formula  symmetry  system  functional  remark  result  measured
ScLaNi4  F-43m  -  DFT (PBEsol)  -  density of states within about 0.2 eV of the Fermi level 0.523 states/eV per atom; shear modulus (Hill average) 47.99 GPa; Young's modulus (Hill average) 128.4 GPa; elastic constant C11 181.1 GPa; elastic constant C12 107.8 GPa; elastic constant C44 57.50 GPa  -
Cd5S2Se2Te  R3m  -  Stillinger-Weber (force field)  without LO-TO splitting  top optical phonon 356 cm-1  -
Li2In2SeS3  C2  -  PET-OMat-S (machine-learned potential)  -  shear modulus (Hill average) 16.42 GPa; Young's modulus (Hill average) 42.61 GPa; highest zone-centre vibration of the computed cell 350.6 cm⁻¹; Poisson's ratio (Hill average) 0.297; longitudinal speed of sound in a polycrystal 3.982 km/s; transverse speed of sound in a polycrystal 2.139 km/s  -
Pd5Ge  R32  -  DFT (PBEsol)  -  density of states within about 0.2 eV of the Fermi level 0.747 states/eV per atom  -
TiNbRu2  Cmcm  -  DFT (PBEsol)  -  bulk modulus 245 GPa  -
Mn3FeNi2Al6  Cmmm  -  DFT (r2SCAN)  doubtful  volume 12.5 Å³/atom  -
3R-WS2  R3m  +2.4% shear strain between [11-20] and [1-100]  DFT (LDA)  -  energy relative to the unstrained cell 3.148 meV/atom; shear stress 2.491 GPa  -
NaLaSeS  C2/m  -  DFT (r2SCAN)  -  energy of formation -2.08 eV/atom  -
HfCoZn  Cmcm  -0.75% uniaxial deformation along [100]  DFT (PBEsol)  -  lowest optical phonon at the zone centre (negative if imaginary) 122.3 cm⁻¹  -
Ti3Pt  Pm-3n  +1% biaxial strain in the (111) plane  PET-OMAD-S (machine-learned potential)  -  volume 15.6 Å³/atom  unstrained Ti3Pt (Pm-3n): volume = 15.91 Å³/atom (diffraction)
AlSe  P63/mmc  -  MS2  -  density of states within about 0.2 eV of the Fermi level 0.318 states/eV per atom; mean Fermi velocity 7.624 10⁵ m/s  -
Ag2ZnGeS2Se2  Fmm2  -  DFT (LDA)  -  lowest optical phonon at the zone centre (negative if imaginary) 39.19 cm⁻¹  -